When TiWO$_{5}$ (space group I4mm, No. 107) is calculated with SCAN, the V/N is 17.3 Å³/atom.

We ran MACE-MPA-0 (machine-learned potential) on CrTiHfN$_{3}$ (space group P3m1, No. 156) and found that its V/N is 9.8 Å³/atom.

When Ge2SbGaTe5 (space group P3m1) is calculated with LDA, the V/N is 26.3 Å³/atom.

We ran GFN1-xTB (tight binding) on B$_{3}$P$_{2}$N (space group Cmc2$_{1}$, No. 36) and found that its V/N is 9.8 Å³/atom.

When CoPtGeSi (space group Pm, No. 6) (+0.75% biaxial strain parallel to (001)) is calculated with PET-OMat-S (machine-learned potential), the V/N is 14.5 Å³/atom.

We ran PBE on C14 Laves phase NbFe2 (space group P63/mmc) and found that its V/N is 13.0 Å³/atom.

We ran SevenNet-0 (machine-learned potential) on Nb3VO8 (space group Cmmm) (remark: not the ground state) and found that its V/N is 12.1 Å³/atom.

When Ga$_{4}$Al$_{3}$As$_{7}$ (space group Cm, No. 8) (+2.4% biaxial strain parallel to (100)) is calculated with GFN1-xTB (tight binding), the V/N is 23.7 Å³/atom.

We ran PET-OMat-S (machine-learned potential) on double perovskite Sr$_{2}$MgMoO$_{6}$ (space group I4/m, No. 87) and found that its V/N is 12.7 Å³/atom. Experimentally, Sr2MgMoO6 (P-1) has a volume of 12.29 Å³/atom (diffraction).

When ordered In$_{0.5}$Al$_{0.5}$YN$_{2}$ (space group P-4m2, No. 115) is calculated with PBE, the V/N is 15.2 Å³/atom.

When Ga3AlN4 (space group Pm) is calculated with GFN1-xTB (tight binding), the V/N is 12.8 Å³/atom.

We ran PBE on LaMgGa (space group P-6m2) and found that its V/N is 26.0 Å³/atom. When LaMgGa (P-62m) is measured, the volume is 25.56 Å³/atom (diffraction).

When ZrSiO4 (space group Cmmm) (at 6 GPa) is calculated with PBE, the V/N is 10.3 Å³/atom. Measurements on ZrSiO4 (I41/amd) at ambient pressure find a volume of 10.93 Å³/atom (diffraction).

We ran PBEsol+D3(BJ) on ordered In$_{0.5}$Ga$_{0.5}$S (space group P-6m2, No. 187) and found that its V/N is 22.5 Å³/atom.

We ran GFN1-xTB (tight binding) on ordered MoS$_{0.5}$Se$_{1.5}$ (space group P3m1, No. 156) (remark: doubtful: it relaxed to a cell whose proportions differ from the given one's by over 8%) and found that its V/N is 19.6 Å³/atom.

We ran r²SCAN+rVV10 on Hg$_{3}$Bi$_{2}$S$_{2}$Cl$_{8}$ (space group C2/m, No. 12) and found that its V/N is 26.5 Å³/atom. Experiment gives it a volume of 26.40 Å³/atom (293 K, diffraction).

We ran LDA on TaWMoP$_{3}$ (space group P-6, No. 174) and found that its V/N is 14.4 Å³/atom.

We ran SevenNet-l3i5 (machine-learned potential) on Hf$_{4}$N$_{3}$ (space group I4/mmm, No. 139) and found that its V/N is 13.3 Å³/atom.

We ran PBE on ScGa2BN4 (space group Pm) and found that its V/N is 10.9 Å³/atom.

We ran PBE on TiNb3C2N2 (space group P3m1) (+0.5% biaxial strain in the (0001) plane) and found that its V/N is 11.1 Å³/atom.

We ran CHGNet 0.3.0 (machine-learned potential) on PbFe2O4 (space group Cc) and found that its V/N is 16.6 Å³/atom.

We ran PBE on Bi3Sb (space group Cm) and found that its V/N is 35.7 Å³/atom.

When ordered Sn$_{0.5}$GeSi$_{1.5}$N$_{4}$ (space group Pm, No. 6) (-2% [010] uniaxial strain) is calculated with PBE, the V/N is 12.0 Å³/atom.

When ordered Cd$_{0.5}$Zn$_{0.5}$S$_{0.75}$Se$_{0.25}$ (space group P3m1, No. 156) (+3% biaxial strain parallel to (0001)) is calculated with PET-OMAD-S (machine-learned potential), the V/N is 23.6 Å³/atom.

We ran SevenNet-l3i5 (machine-learned potential) on KCaZrTaO$_{6}$ (space group F-43m, No. 216) (2 GPa) and found that its V/N is 13.6 Å³/atom.

We ran EAM (force field) on AgAl (space group R-3m, No. 166) (+0.8% [0001] uniaxial strain) (remark: doubtful: it relaxed to a cell whose proportions differ from the given one's by over 8%) and found that its V/N is 16.7 Å³/atom.

When tetragonal WO$_{3}$ (space group P4/nmm, No. 129) is calculated with MACE-MPA-0 (machine-learned potential), the V/N is 14.5 Å³/atom. Experiment gives it a volume of 13.83 Å³/atom (diffraction).

When ordered Ga$_{0.6}$Al$_{0.4}$Sb (space group R3m, No. 160) (1.5 GPa) is calculated with PET-OMat-S (machine-learned potential), the V/N is 29.2 Å³/atom.

When CaLaBi$_{2}$O$_{6}$ (space group Fm-3m, No. 225) is calculated with PBE, the V/N is 17.1 Å³/atom.

When ordered W$_{0.375}$Mo$_{0.625}$ (space group C2/m, No. 12) is calculated with EAM (force field), the V/N is 15.8 Å³/atom.

We ran PBEsol on ordered Cd$_{0.5}$Zn$_{0.5}$O (space group P-4m2, No. 115) (-0.5% biaxial strain parallel to (100)) and found that its V/N is 13.8 Å³/atom.

When hexagonal diamond Si is calculated with SCC-DFTB (tight binding), the V/N is 20.4 Å³/atom. Measurements on Si (Fd-3m) find a volume of 20.02 Å³/atom (300 K, diffraction).